First-principles data

LAK predicts that TiAgPt$_{2}$ (space group No. 123) has a volume of 16 Å³/atom.
PET-MAD-S 1.6 (machine-learned potential) predicts that K2Sn2O3 (space group I213) (+0.8% biaxial strain in the (111) plane) has a volume of 21 Å³/atom. Experiment gives unstrained K2Sn2O3 (R-3m) a volume of 21.28 Å³/atom (diffraction).
PBE gives NaH (space group Fm-3m) (-2.25% biaxial strain in the (001) plane) a volume of 13 Å³/atom. In the lab, unstrained NaH (Fm-3m) shows a volume of 14.53 Å³/atom (diffraction).
r2SCAN gives Ti$_{2}$CN (space group No. 123) (uniaxial strain ε = +1.6% along [100]) a volume of 10 Å³/atom.
PET-OMat-S (machine-learned potential) gives Li$_{2}$TaNbO$_{6}$ (space group No. 146) (+1.5% (0001) biaxial strain) a volume of 11 Å³/atom.
PET-OMat-S (machine-learned potential) predicts that FeCoB2 (space group Pmn21) has a volume of 8 Å³/atom.
PBE predicts that hafnium(IV) oxide (space group No. 181) (under an applied pressure of 2 GPa) (remark: doubtful) has a volume of 20 Å³/atom. As measured, HfO2 (P21/c) at ambient pressure has a volume of 11.53 Å³/atom (diffraction).
MACE-MPA-0 (machine-learned potential) gives MnS2 (space group Fd-3m) (+0.75% uniaxial strain along [111]) a volume of 19 Å³/atom. Experiment gives unstrained MnS2 (Pa-3) a volume of 18.76 Å³/atom (diffraction).
PBE gives TaW$_{3}$ (space group No. 40) a volume of 17 Å³/atom.
MACE-MPA-0 (machine-learned potential) predicts that Sr3Ti2SnO9 (space group P4/mmm) (+2.4% uniaxial strain along [100]) has a volume of 13 Å³/atom.
r2SCAN predicts that LiPd (space group No. 187) (+3% (10$\bar{1}$0) biaxial strain) has a volume of 14 Å³/atom. When unstrained LiPd (P-6m2) is measured, the volume is 13.85 Å³/atom (diffraction).
LAK predicts that 4H-germanium has a volume of 24 Å³/atom. In experiments on Ge (Fd-3m), the volume is 22.63 Å³/atom (298 K, diffraction).